cubic MgTaF6 in Fm-3m by r2SCAN+rVV10 → density of states within about 0.2 eV of the Fermi level 1.678 states/eV per atom
CuAl2-type diiron boride by r2SCAN → density of states within about 0.2 eV of the Fermi level 0.464 states/eV per atom, spin polarisation near the Fermi level -52.81 %, largest spin moment on one atom 2.499 μB [experimental value: ordered moment = 1.9 μB (tetragonal CuAl2-type, for Fe)]
hexagonal NbRuSi in P-6m2 by r2SCAN+rVV10 → density of states within about 0.2 eV of the Fermi level 0.489 states/eV per atom, mean Fermi velocity 5.693 10⁵ m/s
cubic VAu7 in Fm-3m, constrained to the VRh7 lattice by r2SCAN → density of states within about 0.2 eV of the Fermi level 0.486 states/eV per atom, spin polarisation near the Fermi level 45.75 %, largest spin moment on one atom 2.678 μB
BaPt2As in I-42d, -1% uniaxial strain along [110] by HISS (remark: doubtful) → density of states within about 0.2 eV of the Fermi level 0.186 states/eV per atom
trigonal TaNbSi2C4 in P3m1 by r2SCAN → density of states within about 0.2 eV of the Fermi level 0.350 states/eV per atom
orthorhombic Si3CSn2 in Imm2, (100) biaxial strain, ε = -1.5% by rVV10 → density of states within about 0.2 eV of the Fermi level 0.130 states/eV per atom
cubic ScAlIn in F-43m by HSE12s → density of states within about 0.2 eV of the Fermi level 0.583 states/eV per atom, mean Fermi velocity 5.231 10⁵ m/s, shear modulus (Hill average) 37.15 GPa, Young's modulus (Hill average) 93.38 GPa, elastic constant C11 110.5 GPa, elastic constant C12 40.70 GPa
hexagonal YCuSn in P6_3mc by r2SCAN-L → density of states within about 0.2 eV of the Fermi level 0.147 states/eV per atom
trigonal YCu2As2 in P-3m1 by OFR2 → density of states within about 0.2 eV of the Fermi level 0.451 states/eV per atom
orthorhombic In2Al2N3As in Pmm2 by HSE06 → density of states within about 0.2 eV of the Fermi level 0.095 states/eV per atom
cubic niobium monoxide in Pm-3m, uniaxial strain ∥ [111]: +1% by HSE06 → density of states within about 0.2 eV of the Fermi level 0.233 states/eV per atom, energy relative to the unstrained cell 1.340 meV/atom, uniaxial stress, positive in tension 3.533 GPa
TiSTe in C2/m by PBEsol+SOC → density of states within about 0.2 eV of the Fermi level 0.349 states/eV per atom
rhombohedral BaAuZn2 in R-3m by PBEsol → density of states within about 0.2 eV of the Fermi level 0.685 states/eV per atom, mean Fermi velocity 5.165 10⁵ m/s, shear modulus (Hill average) 16.22 GPa, Young's modulus (Hill average) 44.06 GPa, elastic constant C11 110.2 GPa, elastic constant C12 55.43 GPa
tetragonal Ta2NbRu in P4/mmm, (100) biaxial strain, ε = -1.5% by PBEsol → density of states within about 0.2 eV of the Fermi level 0.508 states/eV per atom, mean Fermi velocity 5.532 10⁵ m/s, energy relative to the unstrained cell 8.177 meV/atom, mean in-plane stress, positive in tension -5.542 GPa
tetragonal yttrium disilicide, uniaxial strain ∥ [100]: +3% by r2SCAN → density of states within about 0.2 eV of the Fermi level 0.438 states/eV per atom, energy relative to the unstrained cell 3.035 meV/atom, uniaxial stress, positive in tension 1.051 GPa
Ca2PdCuP2 in P-6m2 by r2SCAN → density of states within about 0.2 eV of the Fermi level 0.199 states/eV per atom, Drude plasma energy (mean over directions) 3.967 eV, Drude plasma energy (in the basal plane) 4.859 eV, Drude plasma energy (along c) 0.105 eV, resistivity times mean free path, ρλ (mean over directions) 26.15 10⁻¹⁶ Ω m², resistivity times mean free path, ρλ (in the basal plane) 17.44 10⁻¹⁶ Ω m²
orthorhombic TiAgInSn in Pmmm by WC → density of states within about 0.2 eV of the Fermi level 0.523 states/eV per atom, mean Fermi velocity 4.350 10⁵ m/s
1T-niobium ditelluride by LDA → density of states within about 0.2 eV of the Fermi level 0.640 states/eV per atom, mean Fermi velocity 4.641 10⁵ m/s
hexagonal AuSn in P-6m2, constrained to the AuAl lattice by N12 → density of states within about 0.2 eV of the Fermi level 0.425 states/eV per atom
orthorhombic RhPt2Zn in Cmmm, (001) biaxial strain, ε = -4.5% by HSE06 (remark: doubtful) → density of states within about 0.2 eV of the Fermi level 0.561 states/eV per atom
orthorhombic Cr2Mn in Cmcm, (010) biaxial strain, ε = +1.6% by r2SCAN → density of states within about 0.2 eV of the Fermi level 1.092 states/eV per atom, energy relative to the unstrained cell 8.310 meV/atom, mean in-plane stress, positive in tension 7.308 GPa
hexagonal SrPdCu4 in P-6m2 by PBEsol → density of states within about 0.2 eV of the Fermi level 0.285 states/eV per atom, shear modulus (Hill average) 44.60 GPa, Young's modulus (Hill average) 117.2 GPa, elastic constant C11 148.3 GPa, elastic constant C12 70.51 GPa, elastic constant C13 78.07 GPa
SrRhSb in P63/mmc by BEEF-vdW → density of states within about 0.2 eV of the Fermi level 0.940 states/eV per atom